BaSr3AsBiO (I4mm) was studied in PBEsol, where its CBM effective mass equals 0.19 m₀.

Within WC, δ′-dititanium nitride (remark: doubtful: it includes the strain energy of another functional's geometry) is found to have a heat of formation of -1.60 eV atom⁻¹. Measurements on Ti2N (P42/mnm) find a formation enthalpy of -397.4 kJ/mol (handbook value quoted as experimental).

Within r2SCAN, Sc2TaAsO8 (Cmmm) is found to have a D_calc of 5.860 g/cm^3, a mean nearest-neighbor separation of 1.906 Å, a unit-cell parameter a of 6.513 Å, a b-axis lattice constant of 6.753 Å, a c-axis length of 6.105 Å and an average distance from the Sc site to its 6 nearest neighbors of 2.091 Å.

Cl₆HgK₂Pb (R3) was studied in r2SCAN, where its unit-cell parameter a equals 7.533 Å, its c-axis length equals 18.78 Å, its D_calc equals 3.771 g/cm^3, its mean nearest-neighbor separation equals 2.789 Å and its K–neighbour distance averaged over the 6 closest atoms equals 3.198 Å.

Within PBEsol, GaIn₂SeTe₂ (P-3m1) ((11-20) in-plane biaxial strain of -1.5%) (remark: doubtful) is found to have a D(E) averaged from about 0.2 eV below to about 0.2 eV above EF of 0.397 states/eV per atom.

Within r2SCAN, GeHf₂O₈Sn (Cmmm) is found to have a CBM effective mass of 0.36 m₀.

Within HSE12s, Mn₃Pb (P6₃/mmc) is found to have a calculated band gap Eg of 0.00 eV.

Within r2SCAN, Be3N2 (P63/mmc) (-1.2% biaxial strain in the (0001) plane) is found to have an elastic strain energy of 3.806 meV atom⁻¹ and an average in-plane stress (tensile positive) of -7.689 GPa.

Within revTPSS, GaIn₂N₅Sc₂ (R-3m) is found to have a CBM effective mass of 0.18 m₀.

TlSe-type In₀.₅Ga₀.₅Te (I4/mcm) (under 1 GPa pressure) was studied in LDA, where its calculated band gap Eg equals 0.00 eV.

AlBAsSb (R3m) (at 2 GPa) was studied in PBEsol, where its D(E) averaged from about 0.2 eV below to about 0.2 eV above EF equals 0.318 states/eV per atom and its mean Fermi velocity ⟨vF⟩ equals 9.502 10⁵ m/s.

chromium diphosphide (P-6m2) was studied in MS2, where its heat of formation equals -0.22 eV atom⁻¹.

Within PBEsol, CsFrH₄Pt₂Rb₂ (Amm2) is found to have a heat of formation of -0.26 eV atom⁻¹.

SnSeTe (P-3m1) (-1.5% biaxial strain in the (0001) plane) was studied in LDA (remark: doubtful: it relaxed to a cell whose proportions differ from the given one's by over 8%; without LO-TO splitting), where its highest Γ-point phonon frequency equals 224 cm⁻¹.

La₃RuZn₂ (P4/mmm) ((001) in-plane biaxial strain of -1.6%) was studied in LDA, where its D(E) averaged from about 0.2 eV below to about 0.2 eV above EF equals 1.068 states/eV per atom.

Within rVV10, methane (I-43m) is found to have a calculated Eg^dir of 7.665 eV.

Within r2SCAN, Ga₄HgP₄Se (R3m) (remark: without LO-TO splitting) is found to have a highest Γ-point phonon frequency of 378 cm⁻¹.

Within PBEsol, ordered Sr₁.₅Ca₀.₅Ga (P4/mmm) is found to have a bulk resistivity at room temperature of 53.5 μΩ cm.

Within LDA, Au₃Zn (Pm-3m) (remark: without LO-TO splitting) is found to have a highest Γ-point phonon frequency of 159 cm⁻¹.

Within vdW-DF3-opt1, CuPd₂Sc₃ (P4/mmm) (remark: doubtful: the average over energy may be far from the value at the Fermi level itself, and can even change the other way) is found to have a D(E) averaged from about 0.2 eV below to about 0.2 eV above EF of 0.753 states/eV per atom.

Within PET-OMat-S (machine-learned potential), Cr₃N₂ (R-3m) is found to have an average volume per atom of 9.5 Å3/atom.

Cu₂PbTe₄Zn (I-42m) (at the lattice parameters of Cu₂ZnGeTe₄) was studied in r2SCAN, where its mean nearest-neighbor separation equals 2.561 Å and its average distance from the Pb site to its 4 nearest neighbors equals 2.854 Å.

CaGe₂MgPd₂ (P-3m1) was studied in GAM, where its calculated band gap Eg equals 0.00 eV.

Sn2AlNbO6 (Pmm2) was studied in MACE-MPA-0 (machine-learned potential), where its average volume per atom equals 13.9 Å3/atom.